Calculations on the (11-20) surface of GaAlO3 [#148] (7.4-Å-thick slab) with PBE yield a γ_surf of 1.52 J m⁻².
Calculations on BaSrZr2O6 [Pmn21] with PBEsol0 (remark: doubtful: it includes the strain energy of another functional's geometry) yield a ΔH_mix relative to SrZrO3 (Pnma) and BaZrO3 (Pnma) of 11.04 meV per atom.
Calculations on a Zn substitutional on Mn (ZnMn) in Mg3MnNi2 [#227] (1 in every 4 substituted) with PBEsol yield a substitution energy E_sub of -0.37 eV.
Calculations on a neutral missing Al atom (VAl) in aluminum orthotantalate [#12] (36-site supercell) with PBEsol yield a total spin magnetic moment of the cell of 2.999 Bohr magnetons and a largest on-site spin moment of 0.365 Bohr magnetons.
With PBE, we obtain for iridium(IV) oxide [#136] a cell volume per atom of 10.9 Å3/atom. When IrO2 (P42/mnm) is measured, the volume is 10.68 Å³/atom (diffraction).
Calculations on the (010) surface of PdNiGeSi [#26] (17.8-Å-thick slab) with r2SCAN yield a DOS near EF (about ±0.2 eV) of 0.391 states/eV per atom.
With MACE-MPA-0 (machine-learned potential), we obtain for ordered NaTa0.5Nb0.5O3 [#146] a shear modulus (VRH average) of 57.65 GPa, a Hill-averaged Young's modulus of 147.4 GPa, an elastic modulus C11 of 208.4 GPa, an elastic modulus C12 of 68.80 GPa, an elastic modulus C13 of 64.16 GPa and an elastic modulus C33 of 186.7 GPa.
Calculations on an I substitutional on Te (ITe) in a sheet of indium(II) telluride (5.56% I doping) with PBE yield an out-of-plane distance between the outermost atoms of 5.630 angstrom, an average of the 3 shortest interatomic distances from the doping site of 3.081 angstrom and a change in the in-plane area per atom of 1.771 %.
Calculations on a neutral missing Te atom (VTe) (next to 1 Mo and 2 W) in ordered W0.25Mo0.75Se0.75S0.75Te0.5 [#6] (24-atom cell, chemical potentials of the pure elements) with optB88-vdW (remark: doubtful: it includes the strain energy of another functional's geometry) yield a defect formation enthalpy ΔHf of 1.61 eV.
With MACE-MPA-0 (machine-learned potential), we obtain for the (100) surface of yttrium nickel borocarbide [#139] (5.3-Å-thick slab) a γ_surf of 1.99 J m⁻².
Calculations on delta-Ni2Al3 [#164] with PBE yield a cell volume per atom of 13.9 Å3/atom.
With r2SCAN, we obtain for a neutral Mo vacancy in WMoSi4 [Cmmm] (36-atom cell) a mean radial shift ⟨Δr⟩ of the defect's first neighbours (negative if inward) of -0.039 angstrom and a maximum host-atom displacement Δr_max of 0.070 angstrom.